GaAl3F12 (space group Im-3m)
functional: DFT (PBEsol)
volume: 12.4 Å³/atom

Nb2Br3Cl5 (space group P1)
functional: PBE+D3(BJ)
volume: 26.3 Å³/atom

CuAu-ordered GaAlAs2 (space group P-4m2)
functional: PET-MAD-S 1.6 (machine-learned potential)
volume: 22.9 Å³/atom

ScInLa2O6 (space group R3)
functional: DFT (PBEsol)
volume: 13.7 Å³/atom

PdK2As2 (space group Cmcm)
functional: PET-OMat-S (machine-learned potential)
volume: 29.3 Å³/atom

K2WBr2Cl4 (space group I4/mmm)
functional: SevenNet-l3i5 (machine-learned potential)
volume: 30.2 Å³/atom

NiCoSr2O5 (space group P4/mmm)
functional: SevenNet-0 (machine-learned potential)
volume: 12.8 Å³/atom

tetragonal perovskite BTO
functional: DFT (PBE)
volume: 13.6 Å³/atom
experimental value: volume 12.86 Å³/atom (diffraction)

TaSTe (space group R3m)
functional: PBE+D3(BJ)
volume: 22.2 Å³/atom

In6Sb2AsP3 (space group P31m)
functional: SevenNet-0 (machine-learned potential)
volume: 30.2 Å³/atom

rock salt yttrium mononitride (space group Fm-3m)
functional: r2SCAN meta-GGA
volume: 14.7 Å³/atom
experimental value: volume 14.65 Å³/atom (diffraction)

chalcopyrite zinc tin arsenide (space group I-42d)
functional: PET-OMAD-S+D3(BJ) (machine-learned potential)
volume: 24.2 Å³/atom
experimental value: volume 25.04 Å³/atom (diffraction)

GaAlIn2O6 (space group R3)
functional: DFT (PBEsol)
volume: 11.3 Å³/atom

Hf3TiO8 (space group Immm)
functional: DFT-LDA
volume: 11.7 Å³/atom

NaCl-type strontia
functional: rigid-ion Morse (force field)
volume: 17.0 Å³/atom
experimental value: volume 17.18 Å³/atom (diffraction)

barium aluminum niobate (space group P4/mmm)
functional: DFT (PBEsol)
volume: 12.7 Å³/atom

NbTaAl2O8 (space group Cm)
functional: DFT (PBE)
volume: 12.3 Å³/atom

Sn2SiGeO8 (space group Pmmm)
functional: MACE-MPA-0 (machine-learned potential)
volume: 10.8 Å³/atom

CoPt3Si4 (space group Cmc2_1)
functional: PET-OMat-S (machine-learned potential)
volume: 14.4 Å³/atom

Al2Co2Ti (space group I4mm)
functional: MACE-MPA-0 (machine-learned potential)
volume: 13.0 Å³/atom

Zr4CN3 (space group P2/m)
functional: AM05
volume: 12.1 Å³/atom

SiGeC2 (space group P-4m2)
functional: PET-OMAD-S (machine-learned potential)
volume: 11.1 Å³/atom

InGaSb2 (space group Cm)
functional: MACE-MPA-0 (machine-learned potential)
volume: 26.5 Å³/atom

Ni2GeSi (space group Pmm2)
functional: DFT-LDA
volume: 11.7 Å³/atom

magnesium metagermanate ilmenite
functional: rigid-ion Morse (force field)
volume: 9.9 Å³/atom
experimental value: volume 9.67 Å³/atom (diffraction)

fcc lithium metal
functional: DFT-LDA
volume: 19.1 Å³/atom
experimental value: volume 21.35 Å³/atom (diffraction)

Sc2SeTe2 (space group P-6m2)
functional: DFT (PBE)
volume: 30.7 Å³/atom

AlInPAs (space group Pmm2)
functional: DFT (PBE)
volume: 24.8 Å³/atom

Pb2SSe (space group R-3m)
functional: DFT (PBE)
volume: 29.1 Å³/atom

Hf2ZrSe4Te2 (space group C2/m)
functional: PBE+D3(BJ)
volume: 26.0 Å³/atom

Sc4InGa (space group P-6m2)
functional: DFT-LDA
volume: 20.3 Å³/atom

A-type Lu2O3 (space group P-3m1)
functional: DFT (PBE)
volume: 12.7 Å³/atom
experimental value: Lu2O3 (I213): volume 13.94 Å³/atom (diffraction)